How well do first-principles methods describe CON6 (Pnma)?

Volume. Calculations give 12.8 Å³/atom with r2SCAN+D3(BJ), 13.24 Å³/atom with rev-vdW-DF2, 13.29 Å³/atom with PET-MAD-S 1.6+D3(BJ) (machine-learned potential), 14 Å³/atom with HSE06+D3(BJ), 13.1 Å³/atom with rVV10, 12.8 Å³/atom with r2SCAN+rVV10 and 13.28 Å³/atom with r2SCAN+D3(BJ)-ATM. Experiment gives 13.58 Å³/atom (150 K, diffraction).